DFT results

formula, space group, system, theory, computed energy band gap [eV], experiment
AuCl₄Ga, "C2/m, No. 12", -, vdW-DF-C09, 1.1, -
AlGaN₂, "P3m1, No. 156", +1% uniaxial strain along [11-20], WC, 2.8, -
BiFeO₃, "R3m, No. 160", -, revPBE, 0.0, -
B2 BrCs, -, at 6 GPa, GW (G0W0@LDA), 6.6, BrCs (Pm-3m) at ambient pressure: band gap 7.3 eV